Calculated properties

[PBE+D3(BJ)] cinnabar (HgS), -1.5% (10-10) biaxial strain: volume = 23.4 Å³ per atom [measured: unstrained HgS (P3221): volume = 23.55 Å³/atom (diffraction)]
[SCAN] tetragonal AgBaCuO₅Y (space group P4mm), -0.5% (001) biaxial strain (remark: doubtful): density of states within about 0.2 eV of the Fermi level = 0.320 states/eV per atom
[DFT-HSE06] hexagonal InN: computed band gap = 0.57 eV [measured: band gap = 0.7 eV (wurtzite, 298 K, approximate)]
[DFT-PBEsol] trigonal Al₅InP₆ (space group P3m1): static permittivity = 11.0
[rSCAN] cubic O₃SrTi (space group Pm-3m), +1% uniaxial strain parallel to [110]: volume = 12.0 Å³ per atom [measured: unstrained O3SrTi (Pm-3m): volume = 11.91 Å³/atom (diffraction)]
[DFT-PBE] bcc Mo: volume = 15.8 Å³ per atom [measured: volume = 15.59 Å³/atom (diffraction)]
[PBE0] trigonal AlN₃Sc₂ (space group P-3m1), P3m1 configuration, 33% heteroatomic pairs (remark: doubtful: it includes the strain energy of another functional's geometry): energy relative to the P-3m1 order with 33% unlike pairs = 0.620 meV/atom
[DFT-r2SCAN] tetragonal Mg₅Se₆Zn (space group P4/mmm): bulk modulus = 68 GPa